Simulation summary

With r2SCAN+rVV10, we obtain for TlCu3O2 [P-3m1] a cell volume per atom of 15.2 Å^3/atom.

Calculations on dolomite-type BaTiB₂O₆ with r2SCAN+rVV10 yield a cell volume per atom of 11.8 Å^3/atom. Measurements on it find a volume of 11.92 Å³/atom (diffraction).

Calculations on HoCaNaH₆ [P6̄, #174] with r2SCAN yield a cell volume per atom of 11.1 Å^3/atom.

Calculations on InNi₂Lu₂ [Cmmm, #65] with r2SCAN yield a cell volume per atom of 19.0 Å^3/atom.